LDA predicts that SiSn (space group Pmm2, orthorhombic) has a cell volume per atom of 26 Å³ per atom.

rev-vdW-DF2 predicts that Sn2Cd2SSe3 (space group Pm, monoclinic) (under 2 GPa pressure) has a cell volume per atom of 24 Å³ per atom.

PBEsol predicts that Sn2CSi (space group Pmm2, orthorhombic) has a cell volume per atom of 20 Å³ per atom.

GFN1-xTB (tight binding) predicts that In2GaAlP4 (space group P-4m2, tetragonal) ((001) biaxial strain, ε = -0.5%) has a cell volume per atom of 24 Å³ per atom.

r2SCAN gives Zn2AsI (space group P-6m2) (at 0.5 GPa) a cell volume per atom of 22 Å³ per atom.

PBE predicts that WVO4 (space group I-4m2, tetragonal) has a cell volume per atom of 12 Å³ per atom.

MACE-MPA-0+D3(BJ) (machine-learned potential) predicts that CuPt-ordered Ga2PAs (space group R3m, rhombohedral) (+1% uniaxial deformation along [11-20]) has a cell volume per atom of 22 Å³ per atom.

revPBE predicts that Sn3SiO8 (space group Immm, orthorhombic) has a cell volume per atom of 12 Å³ per atom.

When NdCuO2 (R-3m) is measured, the volume is 16.99 Å³/atom (diffraction). MACE-MPA-0 (machine-learned potential) predicts that delafossite-type NdCuO2 has a cell volume per atom of 18 Å³ per atom.

MACE-MPA-0 (machine-learned potential) gives La2GaScO6 (space group P4/mmm, tetragonal) (under 10 GPa pressure) a cell volume per atom of 12 Å³ per atom.

PET-MAD-S 1.6 (machine-learned potential) predicts that ZrNbRu2Si2 (space group Pm, monoclinic) (+1% uniaxial deformation along [100]) has a cell volume per atom of 15 Å³ per atom.

As measured, unstrained GeO2 (P3221) has a volume of 13.53 Å³/atom (diffraction). rigid-ion Morse (force field) gives alpha-quartz GeO2 ((11-20) biaxial strain, ε = -0.75%) a cell volume per atom of 16 Å³ per atom.

vdW-DF gives In3GaTe4 (space group I422, tetragonal) ((001) biaxial strain, ε = +1.5%) a cell volume per atom of 37 Å³ per atom.

PBE gives Ruddlesden-Popper Sr3Fe2O6 (space group I4/mmm, tetragonal) ((110) biaxial strain, ε = -2.4%) a cell volume per atom of 13 Å³ per atom.

PET-MAD-S 1.6 (machine-learned potential) gives Pb6S5Se (space group Amm2, orthorhombic) (under 1 GPa pressure) a cell volume per atom of 27 Å³ per atom.

CHGNet 0.3.0 (machine-learned potential) predicts that ZrPt6Si6 (space group P6/mmm, hexagonal) (under 10 GPa pressure) has a cell volume per atom of 15 Å³ per atom.